Computed values

Q: What does r2SCAN meta-GGA give for zinc-blende CdSe (space group F-43m)?
A: The ΔE relative to the WZ phase is 0.11 meV/atom.

Q: What does PW91 give for ordered Al0.5Ga0.5P (space group No. 160)?
A: The average volume per atom is 21.2 Å3/atom.

Q: What does PBEsol+D3(BJ) give for Mg2Si (space group Fm-3m)?
A: The lowest ω_opt(Γ) (< 0 if imaginary) is 289.7 cm⁻¹.

Task: estimate the GGA-PBEsol result for Zr2Ag (space group I4/mmm) (+0.75% biaxial strain in the (001) plane).
Answer: average volume per atom 20.6 Å3/atom
Experimentally, unstrained Zr2Ag (I4/mmm) has a volume of 21.08 Å³/atom (diffraction).